## chalcopyrite-type ZGP, biaxially strained by -0.5% in the (110) plane
HSE06 results
calculated minimum direct band gap: 2.015 eV
strain energy: 0.575 meV/atom
average in-plane stress (σxx + σyy)/2 (tensile > 0): -0.924 GPa
lab value: unstrained ZnGeP2 (chalcopyrite, I-42d): smallest direct gap 2.37 eV (300 K, A transition, pseudodirect material)

## BaSrSbF (P4/nmm), using the BaSrBiF cell parameters
r²SCAN+D4 results
calculated minimum direct band gap: 1.315 eV

## NbMoB2 (Amm2)
r²SCAN results
electrical resistivity at 300 K: 14.5 μΩ·cm

## HfPd5Al (P4/mmm)
HSE06 results
remark: doubtful: it includes the strain energy of another functional's geometry
formation energy from the elements: -0.99 eV/atom

## chalcopyrite ZnSnP2 (I-42d), -0.8% uniaxial strain along [001]
r²SCAN results
remark: without LO-TO splitting
top zone-centre optical mode: 357 1/cm

## CsIBr2 (R-3m)
HSEsol results
atomic volume: 38.6 Å³ per atom

## MoTa3Nb2C3 (P3m1)
GGA-PBEsol results
lowest Γ-point phonon frequency excluding acoustic modes (imaginary reported as negative): 58.61 1/cm
phonon-limited in-plane resistivity ρab at 300 K: 21.44 μΩ·cm
c-axis resistivity due to electron-phonon scattering at 300 K: 18.93 μΩ·cm
electron-phonon interaction constant lambda: 0.221
electron MFP at 300 K: 12.19 nm

## Cd3Zn2Sn (P4/mmm)
PET-MAD-S 1.6 (machine-learned potential) results
formation energy from the elements: 0.11 eV/atom

## Ag2CdSnSTe3 (Cm), -3% uniaxial strain along [010]
r²SCAN results
atomic volume: 31.0 Å³ per atom

## GaAl2N2P (P21)
GGA-PBEsol results
shear sound speed (polycrystalline): 4.559 km/s
Debye temperature from elastic constants: 637.6 K

## Hf3SnO8 (I-42m), biaxially strained by +3.6% in the (001) plane
r²SCAN results
strain energy: 46.77 meV/atom
average in-plane stress (σxx + σyy)/2 (tensile > 0): 17.61 GPa

## CuPt2Zn (I-4m2)
HSE03 results
average DOS within approximately ±0.2 eV of the Fermi level: 0.449 states/eV per atom
mean Fermi speed: 6.008 10⁵ m/s

## MgCdTe2 (Pm)
r²SCAN results
Te–neighbour distance averaged over the 4 closest atoms: 2.844 angstrom

## BaAg2Si2 (I4/mmm)
HISS results
calculated E_gap: 0.00 eV

## FeTaO4 (iron orthotantalate) (I-4m2), ε_biax = -3.6% in the (001) plane, all other strains zero
GGA-PBEsol results
highest Γ-point phonon frequency of the simulation cell: 1048 1/cm
strain energy: 52.05 meV/atom
average in-plane stress (σxx + σyy)/2 (tensile > 0): -20.50 GPa

## Z-phase TaCrN (P4/nmm)
MACE-MPA-0 (machine-learned potential) results
lowest Γ-point phonon frequency excluding acoustic modes (imaginary reported as negative): 74.65 1/cm

## Ga2Sc2AlN5 (R3m)
GGA-PBEsol results
remark: without LO-TO splitting
top zone-centre optical mode: 711 1/cm

## PbSiCSn (P3m1)
r²SCAN results
remark: without LO-TO splitting
top zone-centre optical mode: 819 1/cm

## Rb4ClBr3 (Pm-3m)
r²SCAN results
atomic volume: 40.3 Å³ per atom

## KNa2CaH5 (Immm)
PET-OMat-S (machine-learned potential) results
remark: without LO-TO splitting
top zone-centre optical mode: 1394 1/cm

## Cd2HgZnTe4 (R3m)
HSE06 results
calculated E_gap: 1.03 eV

## ZnBr3 (C2)
PET-OMAD-S (machine-learned potential) results
remark: without LO-TO splitting
top zone-centre optical mode: 223 1/cm

## CaZn2GaAl (C2)
HSE06 results
calculated E_gap: 0.00 eV

## costibite cobalt sulfoantimonide (Pmn21)
HSE12s results
remark: doubtful
calculated minimum direct band gap: 1.327 eV
lab value: CoSbS (Pbca): band gap 0.62 eV (single crystal, 10 K, absorption edge in optical conductivity)